Computed values

Crystal	Symmetry	Method	Result	measured
CeCr3(BO3)4	R32, no. 155	r²SCAN+U	magnetisation 0.59 T	-
MnIn4SnS8	R3m, no. 160	r2SCAN	magnetisation 0.18 T; spin polarisation at Fermi level 64 %	-
CrCoIr6	P-6m2	r2SCAN	magnetisation 0.26 T; spin polarisation at Fermi level -22 %	-
PaTeI2	Cm, no. 8	r²SCAN+rVV10	magnetisation 0.075 T	-
Ag3Fe(CN)6	P-31m	r2SCAN	magnetisation 0.041 T	-
Rh4PdB2	Ima2	r2SCAN	magnetisation 0.067 T; spin polarisation at Fermi level -9 %	-
NaAg2PuCl6	R-3	r²SCAN+rVV10	magnetisation 0.23 T	-
Cs2CuCl4 (cesium tetrachlorocuprate(II))	Pnma, no. 62	r²SCAN+rVV10	magnetisation 0.026 T	Cs2CuCl4 (tetragonal layered, I4/mmm): saturation moment per atom = 0.1557 μB (in the basal plane, 2 K, SQUID magnetization)